compound  symmetry  case  theory  remark  result  expt.
barium strontium manganese oxide BaSrMn2O6  P-6m2  under uniaxial strain of +1.2% in the [1-100] direction  DFT (PBE)  not the ground state  mean atomic volume 13.6 Å^3/atom  -
InGaSeTe  P-6m2  -  PBE+D3(BJ)  -  lowest zone-centre optic mode frequency (negative when imaginary) 18.17 cm⁻¹  -
MoSeTe  P-6m2  (0001) plane strained biaxially by +2%  PET-OMat-S+D3(BJ) (machine-learned potential)  -  E(ε) − E(0) 9.382 meV/atom; average in-plane stress (σ_xx + σ_yy)/2 (tensile > 0) 3.462 GPa  -
anatase-type ZrO2  I41/amd  -1% uniaxial strain along [001]  HSE06@PBE  -  calculated E_g (direct) 6.084 eV  unstrained ZrO2 (monoclinic, P21/c): smallest direct gap 5.3 eV (electron energy loss spectroscopy)
CaCl2  Fm-3m  -  SCAN  -  K_0 43 GPa  -
BaZn2B2  I4/mmm  -  LDA (VWN)  -  DOS within ~0.2 eV of E_F 0.422 states/eV per atom  -
InGaPSb  R3m  at 3 GPa  optB88-vdW  -  c44 25.01 GPa; Voigt-Reuss-Hill Poisson ratio ν_VRH 0.301; longitudinal acoustic velocity (polycrystalline average) 4.483 km/s; shear sound speed (polycrystalline) 2.390 km/s; Debye temperature (elastic) 264.5 K  -
Al3As2Sb  I-4m2  under biaxial strain of +2% in the (001) plane, other dimensions fixed  DFT (PBE)  doubtful  mean electronic dielectric constant ε_∞ 11.00; static refractive index n(0) averaged over directions 3.317  -
InAl2P3  Imm2  -  DFT (PBEsol)  -  total (electronic + ionic) dielectric constant 11.6  -
silver vanadium fluoride Ag5VF8  C2  -  PBE+U  -  formation energy per atom -1.77 eV/atom  -
magnesium mercury zinc oxide MgHg2ZnO4  Pmmm  at 8 GPa  DFT (PBE)  -  calculated energy band gap 0.00 eV  -
intermetallic AlCu  R-3m  -  DFT (PBEsol)  -  mean atomic volume 13.4 Å^3/atom  AlCu (C2/m): volume 14.03 Å³/atom (diffraction)
NiAs-type PtSb  P63/mmc  -  PET-OMAD-S (machine-learned potential)  without LO-TO splitting  ω_max(Γ) 180 cm⁻¹  -
sodium tantalum niobium sulfide Na2TaNbS6  P4/m  at 6 GPa  DFT (PBE)  -  unit-cell parameter a 6.306 angstrom; length of lattice vector c 4.847 angstrom; density ρ 4.412 g/cc; average nearest-neighbor distance ⟨d_NN⟩ 2.474 angstrom; average Na-site bond length (4 nearest neighbors) 2.780 angstrom  -
strontium lanthanum aluminum oxide SrLaAlO4  I4mm  -  SevenNet-0 (machine-learned potential)  -  mean atomic volume 12.9 Å^3/atom  -
ThRu2Ge2  I4/mmm  -  PET-OMat-S (machine-learned potential)  -  c44 67.79 GPa; Voigt-Reuss-Hill Poisson ratio ν_VRH 0.305; longitudinal acoustic velocity (polycrystalline average) 4.872 km/s; shear sound speed (polycrystalline) 2.582 km/s; Debye temperature (elastic) 324.8 K  -
MnFeBr4  -  sheet, +4% uniaxial strain in its plane, at right angles to a shortest lattice vector  HSE06 hybrid DFT  -  largest local spin magnetic moment μ_spin 4.523 Bohr magnetons  -
intermetallic BaIn2Al2  Imm2  (001) plane strained biaxially by +1.2%  PET-OMat-S (machine-learned potential)  -  E(ε) − E(0) 1.571 meV/atom; average in-plane stress (σ_xx + σ_yy)/2 (tensile > 0) 0.675 GPa  -
Zr4AlN3  P63/mmc  -  PET-OMAD-S (machine-learned potential)  -  mean atomic volume 13.9 Å^3/atom  -
hafnium nickel antimonide Hf6NiSb2  P-62m  -  DFT (PBE)  -  DOS within ~0.2 eV of E_F 0.566 states/eV per atom  -
gallium scandium aluminum oxide GaScAl2O6  R3  -  DFT (PBEsol)  -  calculated energy band gap 4.68 eV  -
potassium chromium platinum fluoride K4CrPtF12  R-3m  -  DFT (PBE)  -  unit-cell parameter a 5.987 angstrom; length of lattice vector c 29.37 angstrom; density ρ 3.450 g/cc; average nearest-neighbor distance ⟨d_NN⟩ 2.143 angstrom  -
Ga2PSb  P-4m2  +1.5% biaxial strain in the (001) plane, other dimensions held  PET-MAD-S 1.6 (machine-learned potential)  without LO-TO splitting  ω_max(Γ) 313 cm⁻¹  -
Nb2TaAsP2  Cm  under uniaxial strain of +2% in the [100] direction  DFT (PBE)  -  mean atomic volume 16.7 Å^3/atom  -
indium aluminum nitride InAlN2  R-3m  -  DFT (PBE)  -  lowest zone-centre optic mode frequency (negative when imaginary) 176.5 cm⁻¹; mean electronic dielectric constant ε_∞ 7.576  -
wurtzite InAs  P63mc  -  DFT (PBEsol)  doubtful  G_VRH 24.13 GPa; VRH-averaged elastic modulus E 63.25 GPa; c11 89.38 GPa; c12 45.06 GPa; c13 30.56 GPa; c33 109.3 GPa  InAs (F-43m): shear modulus 29.5 GPa (isotropic average of measured elastic constants), Young's modulus 76 GPa (polycrystal)
NbCoAl2  P4/mmm  -  DFT (PBEsol)  -  formation energy per atom -0.31 eV/atom  -
Mg2Mn2N  P4/mmm  +1.5% uniaxial strain along [100], other dimensions held  DFT (PBE)  not the ground state  DOS within ~0.2 eV of E_F 0.612 states/eV per atom; spin polarisation near the Fermi level -20.36 %; largest local spin magnetic moment μ_spin 3.623 Bohr magnetons  -
MoSSe  P-3m1  -  GFN1-xTB (tight binding)  doubtful: it relaxed to a cell whose proportions differ from the given one's by over 8%  G_VRH 21.22 GPa; VRH-averaged elastic modulus E 55.35 GPa; c11 137.5 GPa; c12 38.24 GPa; c13 12.95 GPa  -
intermetallic TiWRh2  P4/mmm  (001) plane strained biaxially by +1.6%  DFT (PBE)  -  mean atomic volume 15.2 Å^3/atom  -
zirconium tin sulfide ZrSn3S8  C2/m  under uniaxial strain of +1% in the [010] direction  optB88-vdW  -  mean atomic volume 23.6 Å^3/atom  -
Ta4CrC5  R-3m  -0.5% biaxial strain in the (10-10) plane  PET-OMat-S (machine-learned potential)  -  mean atomic volume 10.7 Å^3/atom  -